Computed values

According to Boltzmann equation in PET-MAD, on a structure that the potential relaxed and DFT didn't, SrCuO2Cl (Cmme, orthorhombic) (temperature: 300) has a share of the lattice thermal conductivity that is tunnelling between modes at 300 K by the Boltzmann equation in a learned potential of 7 %, a share of the heat-carrying phonons' scattering that is by four-phonon collisions at 300 K by the Boltzmann equation in a learned potential of 15 % and a free path beyond which half of the heat is carried at 300 K by the Boltzmann equation in a learned potential of 7.4 nm.
According to r2SCAN, SrLuPd (P-62m, hexagonal) has a density of 7.42 g/cm³, an energy above competing phases of 194 meV/atom, a cohesive energy of 3.85 eV/atom and a states at Fermi level of 0.96 per eV per atom.
At the r2SCAN, of the electrons alone level, KLiHfTe3 (Pnma, orthorhombic) shows a refractive index of 2.695 and a birefringence of 0.919.
According to r2SCAN, Nb2BeGe (P2_1/m, monoclinic) has a formation energy of -0.34 eV/atom.
According to r2SCAN+rVV10, BaIn2Se (P4/mmm, tetragonal) has a formation energy of -1.10 eV/atom.
According to PBE, V3AsN (Cmcm, orthorhombic) has a density of 6.69 g/cm³, an energy above competing phases of 38 meV/atom, a cohesive energy of 5.64 eV/atom and a states at Fermi level of 0.96 per eV per atom.
According to r2SCAN, LiNbO3-type ZnSnO3 (R3c) has an electronic permittivity by r2SCAN of 4.30.
At the r2SCAN level, ReTcZn (I4mm, tetragonal) shows a volume of 14.1 Å³/atom.
According to r2SCAN, La2Si6O15 (P6_3/m, hexagonal) has a static dielectric constant of 7.8.
Experimentally, Mg2SiO4 (Pnma) has a highest zone-centre phonon of 975 cm⁻¹ (293 K, polarized Raman spectroscopy). At the HSE06 level, forsterite (Mg2SiO4) (Pnma, orthorhombic) (remark: without LO-TO splitting) shows a highest zone-center phonon frequency of 990 cm-1.
At the r2SCAN level, Lu2NiBeB8 (Amm2) shows a bulk modulus of 199 GPa.
When CdSnSCl2 (orthorhombic) is measured, the band gap is 2.87 eV. At the r2SCAN level, CdSnSCl2 (Cmcm, orthorhombic) shows a calculated band gap of 2.91 eV.
At the r2SCAN level, KNaB10C2 (P4/nmm) shows a static dielectric constant of 7.6.
At the r2SCAN+rVV10 level, RbIBrCl (Pnma) shows a density of 4.00 g/cm³, an energy above competing phases of -9 meV/atom and a cohesive energy of 2.48 eV/atom.
At the r2SCAN level, MgTcB4 (Pmmm, orthorhombic) shows a volume of 8.7 Å³/atom.
According to r2SCAN, NaCuTa2N4 (P-3m1) has a calculated band gap of 1.12 eV.
At the r2SCAN+rVV10 level, Hf4CN2S2 (P-3m1, trigonal) shows a density of 10.28 g/cm³, an energy above competing phases of 130 meV/atom, a cohesive energy of 7.27 eV/atom and a states at Fermi level of 0.21 per eV per atom.
At the r2SCAN level, Rh3Sn2 (P-6m2, hexagonal) shows a density of 10.15 g/cm³, a cohesive energy of 4.85 eV/atom and a states at Fermi level of 0.835 per eV per atom.
At the r2SCAN+rVV10 level, Na2CdSn (P6_3/mmc, hexagonal) shows a calculated band gap of 0.00 eV.
As measured, GeS2 (phase not stated) has a band gap of 3.4 eV. According to DD-r2SCANH with spin-orbit coupling, tetragonal GeS2 (I-42d, tetragonal) has a calculated band gap of 4.02 eV.
According to PBEsol, Au2Ga2Te (I4/mmm, tetragonal) (wavelength: 633, thickness: 10) has a yellowness b* of 1, a chroma C* of 1, a share of sunlight that a flat surface absorbs of 28 %, a transmittance of daylight through a film 10 nm thick of 18 %, a width of the hyperbolic range of photon energy of 0.00 eV and a contrast of the reflectance between polarisations at 633 nm of 13 points.
According to r2SCAN, ThSiO4 (I41/amd) has a static dielectric constant of 12.5.
At the r2SCAN level, Na6MgCH4I8 (F-43m) shows a net magnetic moment of 0.00 μB/atom.
According to r2SCAN, Li2Zn2SiTe5 (C2, monoclinic) has a density-of-states mass of the electrons of 2.35 mₑ, an electron mass in the lightest direction of 0.91 mₑ, an electron mass in the heaviest direction of 1.87 mₑ, an electrons' distance to the next band at their edge of 0.91 eV, a density-of-states mass of the holes of 0.87 mₑ and a hole mass in the lightest direction of 0.30 mₑ.
At the r2SCAN+rVV10 level, Na3SrPd (Cmcm) shows a volume of 33.4 Å³/atom.
Measurements on As2Te3 (monoclinic, P21/c) find a hole mass of 0.5 m_e (density-of-states). According to r2SCAN, As2Te3 (P-3m1, trigonal) has a hole mass in the heaviest direction of 0.24 mₑ, a density-of-states mass of the holes of 1.06 mₑ, a holes' distance to the next band at their edge of 0.55 eV and a holes' least distance to the next band, among the states near their edge of 0.26 eV.
At the r2SCAN+rVV10, from the optical spectrum level, LiSrBi2Br (P4/nmm, tetragonal) shows a plasma energy of the free electrons of 5.16 eV.
According to r2SCAN, marcasite FeS2 (temperature: 600, doping: 21) has a conductivity mass with 10²¹ electrons per cm³ at 600 K of 1.42 mₑ, a complexity factor with 10²¹ electrons per cm³ at 600 K of 10.6, a ratio of the best axis's peak power factor with electrons at 600 K to the worst axis's at that doping of 1.5, a complexity factor with 10²¹ holes per cm³ at 600 K of 4.6 and a ratio of the best axis's peak power factor with holes at 600 K to the worst axis's at that doping of 1.7.
According to r2SCAN, LiLaTi2O6 (R3) has a density of 4.92 g/cm³, an energy above competing phases of 59 meV/atom and a cohesive energy of 6.50 eV/atom.
According to r2SCAN, Nd14Ti15O39S12 (Pmm2, orthorhombic) (remark: 4f moments left out) has a net magnetic moment of 0.00 μB/atom.
According to r2SCAN, calcite-type GaBO3 has a static dielectric constant of 9.9.
At the a learned potential, on a structure that the potential relaxed and DFT didn't level, Ca4Ti5P2O9 (P2_1/c, monoclinic) shows a volume by a learned potential, on a structure that it relaxed and DFT didn't of 12.69 Å³ per atom, a formation energy by a learned potential, on a structure that it relaxed and DFT didn't of -2.856 eV per atom and an energy above rivals by a learned potential, on a structure that it relaxed and DFT didn't of 63 meV per atom.